Computed values

monoclinic Ga3AlN4 (space group Cm) was studied in HSE06@PBE, where its calculated minimum vertical band gap equals 3.713 eV. In experiments on Ga3AlN4 (alloy, P63mc), the band gap is 3.95 eV (film, 106 nm, 300 K, spectroscopic ellipsometry).

orthorhombic Cu2ZnGeS4 (space group Ama2) (-3% isotropic strain within the (001) plane) was studied in M06 (remark: doubtful: the result may owe much to the strain of another method's geometry), where its calculated minimum vertical band gap equals 2.162 eV and its 50th-percentile optical transition energy equals 7.070 eV. Measurements on unstrained Cu2ZnGeS4 (Pmn21) find a smallest direct gap of 2.38 eV (300 K, electrolyte electroreflectance).

Within rev-vdW-DF2, trigonal Sc2ZnGeO5 (space group P3m1) is found to have a calculated minimum vertical band gap of 2.239 eV.

monoclinic LiBi4Nb3O14 (space group C2/c) was studied in DSH+SOC, where its calculated minimum vertical band gap equals 4.546 eV. Experiment gives it a band gap of 3.0 eV (UV-visible spectra).

monoclinic Tl2CdTe2 (space group P21/m) was studied in HSE06 hybrid DFT, where its calculated minimum vertical band gap equals 0.480 eV.

Within PBEsol+U+SOC, rhombohedral CaHfCl6 (space group R-3) is found to have a calculated minimum vertical band gap of 4.007 eV.

tetragonal Rb2TaSBr5 (space group I4mm) was studied in DFT (PBEsol), where its calculated minimum vertical band gap equals 1.604 eV.

Cu2CdGeS3Se (space group Cm) was studied in DFT (PBEsol), where its calculated minimum vertical band gap equals 0.243 eV.

orthorhombic Si4H11NO2Te (space group Pmn21) was studied in DFT-LDA, where its calculated minimum vertical band gap equals 2.805 eV.

trigonal HgZn2S2Se (space group P3m1) was studied in r2SCAN meta-GGA, where its calculated minimum vertical band gap equals 0.463 eV.

trigonal SnZnSe2 (space group P3m1) (under an applied pressure of 2 GPa) was studied in HSE06+D3(BJ), where its calculated minimum vertical band gap equals 0.862 eV.

wurtzite InP (shear strain of +2.25% between the [0001] and [1-100] directions) was studied in vdW-DF-cx, where its calculated minimum vertical band gap equals 0.527 eV. In the lab, InP (P63mc) shows a band gap of 1.42 eV (nanostructure, 300 K, photoluminescence).

Within HSE06+D3, monoclinic C4H2N4S4 (space group C2/c) (under an applied pressure of 6 GPa) is found to have a calculated minimum vertical band gap of 4.088 eV.

Na2H4InO4Br (space group P4/nmm) (on the lattice of Na2H4InO4Cl) was studied in DD-RSH-CAM, where its calculated minimum vertical band gap equals 6.978 eV.

orthorhombic UH2O4 (space group Cmce) (+3% isotropic strain within the (100) plane) was studied in DSH, where its calculated minimum vertical band gap equals 6.221 eV.

Within TPSSh, rhombohedral NiPbH6 (space group R-3m) (+2.4% isotropic strain within the (10-10) plane) is found to have a calculated minimum vertical band gap of 3.030 eV.